Simulation summary

| Formula | Space group | System | Theory | Remark | Computed minimum vertical band gap [eV] | observed |
|---|---|---|---|---|---|---|
| (110) ordered Ge₀.₅Si₀.₅O₂ surface | C222₁ | 15.0 Å film | LDA | - | 4.233 | - |
| (11-20) Ga₂InAs₂Sb surface | P3m1 | 8.4 Å film | LDA | - | 0.864 | - |
| alpha-gallium oxide | R-3c | - | PBE0@PBE | - | 4.884 | smallest direct gap 5.3 eV (α (corundum)) |
| half-Heusler CdLiAs | - | - | HSE06 | - | 0.596 | - |
| Al₂GaAs₃ | - | slab model of the (100) surface, about 8 Å thick ({110} on the underlying cubic axes) | HSE06@PBE | - | 2.213 | - |
| CuPt-ordered In₀.₅Ga₀.₅P | R3m | - | PBE+D3(BJ) | - | 0.777 | band gap 1.85 eV (CuPt-ordered, 298 K, ordered alloy, smallest gap observed) |
| GaAl2P3 | - | (010) film, about 12 Å thick ({110} on the underlying cubic axes), with N for the outermost P | PBEsol | - | 0.744 | - |
| BN (boron nitride) | Fmm2 | 2D sheet, 4 layers | r²SCAN | - | 4.698 | BN (hexagonal (layered), P63/mmc): smallest direct gap 6.42 eV (film, 300 K, photocurrent excitation spectroscopy) |
| orthorhombic perovskite lanthanum scandate | - | - | PBE | - | 3.973 | band gap 6.0 eV (onset of optical conductivity) |
| Janus SnSSe | - | 2D sheet, 4 layers | PBE0@PBE | - | 2.184 | - |
| (010) orthorhombic cesium lead bromide surface | Pnma | 9.1 Å film | HSE06 | - | 4.098 | - |
| (10-11) SnLi₂N₂ surface | P-3m1 | 5.0 Å film | HSE06@PBE | - | 2.211 | - |
| InBi₂SbTe₆ | Cm | 2D sheet, 2 layers | rSCAN | - | 0.666 | - |
| ordered Hf₀.₅Zr₀.₅O₂ | Cmmm | - | PBEsol | - | 3.511 | - |
| AlH₃ (aluminum hydride) | Pnnm | (010) surface, 11.0 Å film | LDA | - | 2.596 | bulk AlH3 (R-3c): optical gap 3.72 eV (powder, UV-vis diffuse reflectance absorption edge) |
| CdSb (cadmium antimonide) | Pbca | (001) surface, 4.4 Å film | LDA | - | 1.112 | - |
| ordered Zr₀.₇₅Ti₀.₂₅Se₂ | Pmm2 | - | HSE03 | doubtful: differences from other cells or methods may come from unequal k-meshes, smearings or other settings | 1.137 | - |
| (010) ordered Sc₀.₅Al₀.₅N surface | Pna2₁ | 3.4 Å film | HSE06 | - | 3.026 | - |
| ordered Al₀.₅Ga₀.₅Cl₃ | C2 | 2D sheet, 1 layer | PBE+D3(BJ) | - | 4.000 | - |
| ordered Ga₀.₄Al₀.₆As | - | slab model of the (100) surface, about 8 Å thick ({110} on the underlying cubic axes), with P for the outermost As | PBE | - | 1.273 | - |
| (111) vacancy-ordered double perovskite rubidium hexachlorotellurate surface | - | 18.3 Å film | HSE06@PBE | - | 3.556 | - |
| (11-20) NaTlF₂ surface | R-3m | 5.2 Å film | LDA | - | 2.302 | - |
| (010) Sn₂SiGe₃ surface | Cm | 6.4 Å film, hydrogen-capped | PBE | - | 1.521 | - |
| (10-10) Ga₃LiNa₂S₃Se₃ surface | P31m | 5.6 Å film | PBE+D3(BJ) | doubtful: the cells may differ in a second way, such as a distortion that only some of them made, so their differences needn't come from the stated change | 2.171 | - |
| (010) Mg₃Pb₂SnSe₆ surface | C2/m | 18.5 Å film | r²SCAN | - | 0.691 | - |
| InSb₂S₄Cl | C2/m | 2D sheet, 1 layer | PBE+D3(BJ) | - | 1.647 | bulk InSb2S4Cl (C2/m): band gap 1.8 eV (UV-vis diffuse reflectance) |
| (100) GaIn₂Sb₂As surface | Imm2 | 8.8 Å film | r2SCAN+D4 | - | 1.097 | - |
| BiSbTe3 | R3m | sheet, 2 layers | HSE06@PBE | - | 0.731 | - |
| Sn2SSe2Te | Pm | - | r2SCAN+D3(BJ) | doubtful: the gap is so narrow that the bands may be crossed or inverted | 0.358 | - |
| ordered TlCl₀.₅I₀.₅ | Amm2 | - | HSE06@PBE | - | 2.086 | - |
| Ag₂CO₃ (silver carbonate) | P2₁/m | (001) surface, 14.8 Å film | PBEsol | - | 0.867 | - |
| alpha-GeSe | Pnma | - | HSE06@PBE | - | 1.420 | smallest direct gap 1.15 eV (single crystal, room-temperature absorption) |